Simulation summary

| Crystal | Space group | Method | Remark | Average volume per atom [Å³ per atom] | measured |
|---|---|---|---|---|---|
| Br3 Cl1 K4 | Im-3m | PET-OMat-S (machine-learned potential) | - | 31.9 | - |
| Cl4 Cs3 Rb1 | Pm-3m | PBEsol | - | 39.8 | - |
| Fe2AlB2 | Cmmm | PBEsol | - | 9.0 | volume = 9.28 Å³/atom (diffraction) |
| Ge3 O8 Si1 | P2 | r2SCAN | - | 8.8 | - |
| Ir1 Mo1 O5 | Amm2 | PBE | - | 13.3 | - |
| orthorhombic tridymite (SiO2) | C2221 | r2SCAN | - | 14.9 | volume = 15.08 Å³/atom (diffraction) |
| Al2InB3N6 | P31m | PBEsol | - | 8.9 | - |
| Mo1 S2 Te2 W1 | Cm | rVV10 | - | 23.0 | - |
| rhombohedral Sb2Se3 | - | PET-MAD-S 1.6+D3(BJ) (machine-learned potential) | - | 27.1 | Sb2Se3 (Pnma): volume = 27.09 Å³/atom (diffraction) |
| Nb1 P1 | Fdd2 | PBE | - | 16.0 | - |
| As2 Mo2 O1 | R-3m | PET-OMat-S (machine-learned potential) | doubtful: it relaxed to a cell whose proportions differ from the given one's by over 8% | 23.4 | - |
| scheelite-type NaReO4 | - | PBEsol | - | 13.9 | - |
| Bi1 Cd2 Ga2 S8 Sb1 | C2 | SevenNet-0 (machine-learned potential) | - | 26.8 | - |
| Pt2Sn3 | P63/mmc | PBEsol | - | 21.4 | volume = 21.08 Å³/atom (diffraction) |
| C1 Ge2 Si3 | Imm2 | PET-MAD-S 1.6 (machine-learned potential) | - | 16.9 | - |
| Ag1 C4 Li3 Mg2 O12 | P1 | SevenNet-l3i5 (machine-learned potential) | - | 10.7 | - |